- ZnRhMg (I4mm, tetragonal), Mg-site Li, 1 out of 9: r2SCAN (remark: doubtful) ΔE_sub 0.36 eV
- Pt12Mg3Ge (P4/mmm, tetragonal): HISS near-Fermi-level density of states (DOS, window half-width ≈ 0.4 eV) 0.522 states/eV per atom
- InPt2Ba2 (C2/c, monoclinic), (010) surface, 12.4 Å slab: HSE06 vacuum work function 2.63 eV
- Ir8NbSn15 (F-43m): PBEsol near-Fermi-level density of states (DOS, window half-width ≈ 0.4 eV) 0.409 states/eV per atom
- Y2SrO4 (Cmcm, orthorhombic), Sr-site Na, Na doping level: 10%: PBEsol total spin magnetic moment of the cell 0.947 μB, maximum atom-resolved spin moment 0.048 μB
- MgZn2 (C2/c), (001) surface, 9.6 Å film: r2SCAN calculated bandgap energy 0.00 eV [experiment: bulk MgZn2 (P63/mmc): band gap = 0 eV (metallic, no gap)]
- Pd5Te2 (C2/m, monoclinic), (100) surface, 12.4 Å slab: SG4 (remark: doubtful: it includes the strain energy of another functional's geometry) γ_surf 1.29 J/m2
- Zr6Ru2LiZn3 (I4mm): r2SCAN+SOC near-Fermi-level density of states (DOS, window half-width ≈ 0.4 eV) 0.568 states/eV per atom, mixing energy relative to Zr3RuZn2 and Zr3RuLi2 in the P4/mmm structure -24.16 meV per atom
- Ir3Ba2O9 (I23, cubic), Ir-site Fe, 1 out of 6: PBEsol (remark: doubtful) ΔE_sub -1.26 eV
- Nb3Si2 (P4/mbm, tetragonal), (101) surface, 6.2 Å slab: PBEsol near-Fermi-level density of states (DOS, window half-width ≈ 0.2 eV) 0.724 states/eV per atom
- Al4Cu4La3 (I-42m, tetragonal): HSE12 near-Fermi-level density of states (DOS, window half-width ≈ 0.4 eV) 0.393 states/eV per atom
- Cu3ZrHf (Cmcm, orthorhombic), (010) surface, 12.6 Å slab: optB88-vdW (remark: doubtful: it includes the strain energy of another functional's geometry) γ_surf 1.94 J/m2
- AlAu (P4/nmm, tetragonal), (001) surface, 21.0 Å slab: LDA (remark: doubtful: it includes the strain energy of another functional's geometry) γ_surf 1.14 J/m2
- Co3Nb, film with its surfaces parallel to the (0001) planes, about 14 Å thick, with copper in place of the outermost cobalt: r2SCAN (remark: doubtful) vacuum work function 4.97 eV
- Y2CaSe4 (Imma, orthorhombic), (110) surface, 11.6 Å slab: r2SCAN calculated direct band gap 2.011 eV
- Ga2Se2Te (I4_1md, tetragonal): HSE06 lattice parameter a 7.361 Å, length of lattice vector c 10.90 Å [experiment: a = 7.261, c = 10.72 Å (diffraction)]
- RhMnP (Pnma, orthorhombic), (001) surface, 14.0 Å slab: PET-OMat-S (machine-learned potential) γ_surf 1.47 J/m2
- CaRhNiSi2 (I-4m2): r2SCAN+rVV10 near-Fermi-level density of states (DOS, window half-width ≈ 0.2 eV) 0.537 states/eV per atom
- Hg3MgS3Se (R3m, rhombohedral): PET-MAD-S 1.6 (machine-learned potential) mean atomic volume 26.1 Å^3/atom
- CaBaSb (P4/nmm, tetragonal), (100) surface, 12.3 Å slab: HSE06 vacuum work function 2.69 eV
- YRhIn (P-62m), (10-10) surface, 19.2 Å film: LDA (remark: doubtful: it includes the strain energy of another functional's geometry) γ_surf 1.54 J/m2
- Al2SiO5 (Pnnm, orthorhombic), O-site C (site 4 of 4), 1 out of 20: HSE06 calculated largest Eg near the Fermi energy 3.107 eV, calculated electronic gap between occupied and empty levels 2.444 eV [experiment: undoped Al2SiO5 (andalusite, Pnnm): band gap = 9.2 eV (300 K, normal-incidence specular reflectance)]
- Fe2CuAgO4 (P-6m2, hexagonal), neutral O vacancy (3-fold site), pure-element reservoirs, 32-atom supercell: PBEsol (remark: doubtful: it relaxed to a cell whose proportions differ from the given one's by over 8%) formation energy 3.03 eV
- Pt5Rh (Cmmm, orthorhombic), (100) surface, 5.8 Å slab: HSE12 vacuum work function 5.68 eV